Computed values

r2SCAN+rVV10 run on Mn3TeO8 in P2, neutral O vacancy (site 4 of 4), 24-atom cell, from the pure elements (remark: doubtful: it includes the strain energy of another functional's geometry) finished: defect formation energy = 3.15 eV
r2SCAN meta-GGA run on Cl1 Li1 in P6_3/mmc, #194 finished: calculated lowest direct bandgap = 7.430 eV; vs measured: Cl1 Li1 (Fm-3m): band gap 9.5 eV (approximate, exciton absorption not clearly separated, optical absorption)
DFT (PBEsol) run on ordered HgSe0.2Te0.8(010) in Cm, #8, 9.1 Å film (remark: doubtful: the cells may differ in a second way, such as a distortion that only some of them made, so their differences needn't come from the stated change) finished: conduction band minimum below the vacuum level = 4.35 eV
r2SCAN meta-GGA run on Mg4 Pt1 Sn1 in R-3m, #166, In atom occupying a Mg lattice site (In_Mg) (10-fold site), 6.25% In finished: cell parameter a = 4.608 Å, lattice constant c = 22.54 Å, mean dopant–neighbour distance over the 10 closest atoms = 3.030 Å, ΔV_atom/V_atom = 0.253 %
DFT (PBEsol) run on Sc4SiTe3 in I4/mmm, Sb substituting for Si, 1 in 4 finished: substitutional energy = -0.77 eV
SevenNet-0 (machine-learned potential) run on Ru2 V1 Zn1(110) in Fm-3m, #225, 6.3 Å film finished: surface energy γ = 2.21 J/m^2
r2SCAN meta-GGA run on ordered Cd0.8Hg0.2Te in Cm, #8, neutral H interstitial defect (H_i), 30-atom cell finished: calculated largest eigenvalue gap in the neighborhood of the Fermi level = 0.751 eV, calculated HOMO-LUMO energy gap ΔEHL = 0.000 eV; vs measured: undoped Cd0.8Hg0.2Te (alloy, F-43m): band gap 1.05 eV (300 K, optical transmission)
PBEsol+DMFT run on CaNiPN in P4/nmm finished: long-time d-shell moment in the paramagnet (maximum over sites) = 0.002 μB, largest equal-time local magnetic moment of any d shell = 0.824 μB, QP mass enhancement = 1.046
HSE06 hybrid DFT run on Sc4S3 in Cmmm, Se substituting for S (site 1 of 2), 1 in 12 (remark: doubtful: it includes the strain energy of another functional's geometry) finished: substitutional energy = 0.72 eV
PET-MAD-S 1.6 (machine-learned potential) run on At1 Co1 O6 Sr1 in P312, #149 finished: shear modulus (VRH average) = 41.90 GPa, isotropic Young's modulus in the Voigt–Reuss–Hill (VRH) scheme = 110.2 GPa, single-crystal elastic constant C11 = 202.4 GPa, single-crystal elastic constant C12 = 112.2 GPa, single-crystal elastic constant C13 = 58.39 GPa, single-crystal elastic constant C33 = 105.7 GPa
PET-OMAD-S (machine-learned potential) run on Al2 Ge1 La8 in C2/m, #12 finished: bulk modulus B0 = 41 GPa
r2SCAN meta-GGA run on TaW2Mo in F-43m, (110) surface, 11.2 Å film finished: vacuum work function = 4.71 eV